Crystal, Symmetry, System, Theory, Remark, Result, experiment
Cu3Co2, R-3m, -, MACE-MPA-0 (machine-learned potential), -, ΔH_f 0.12 eV atom⁻¹, -
anti-CdCl2-type dicesium oxide, -, under 1.5 GPa pressure, PBE+D3, -, calculated lowest direct bandgap 1.931 eV, "Cs2O (R-3m) at ambient pressure: smallest direct gap 2.2 eV (powder, 4.2 K, optical absorption)"
CuMg2GeO4, Cm, -1.5% axial strain in the [001] direction, rev-vdW-DF2, -, a-axis length 4.282 Å; cell parameter along the b axis 4.194 Å; c-axis lattice parameter 9.403 Å; theoretical density 5.004 g/cm³; average nearest-neighbor distance ⟨d_NN⟩ 2.017 Å; minimum distance from Mg to its nearest neighbors 2.006 Å, -
ordered BaZr0.5Ti0.5O3, Fm-3m, +1% (001) biaxial strain, rigid-ion Morse (force field), -, mean atomic volume 13.9 Å3/atom, -
ordered Mg0.5Zn0.5O, R-3m, -, RPBE, -, average electron effective mass 0.26 m_0, -
ordered Sn0.5Ge0.25Si0.25O2, I-4, -, PBE, -, calculated lowest direct bandgap 1.327 eV, -
In3Ga3N4Sb2, P3m1, -, LDA, doubtful: it includes the strain energy of another functional's geometry, ΔH_f -0.21 eV atom⁻¹, -
SnRb4S4, P-43m, -, PBEsol, -, ΔH_f -0.97 eV atom⁻¹, -
PtVSe4, C2/m, "-2.4% biaxial strain in (100), no Poisson relaxation", PBE+D3(BJ), -, magnetization M 0.20 μB/atom, -
MnYSi, P4/nmm, -, r²SCAN, -, mean density of states in a window of roughly ±0.2 eV centred on E_F 0.490 states/eV per atom; spin polarisation near the Fermi level -59.15 %; highest spin magnetic moment among all atomic sites 2.420 μ_B, -
Al2GaN2Sb, P3m1, -, PET-OMat-S (machine-learned potential), -, mean atomic volume 16.1 Å3/atom, -
arsenious sulfide, -, freestanding sheet, PBEsol, without LO-TO splitting, highest phonon wavenumber at q = 0 (without LO–TO splitting) 399 cm^-1, -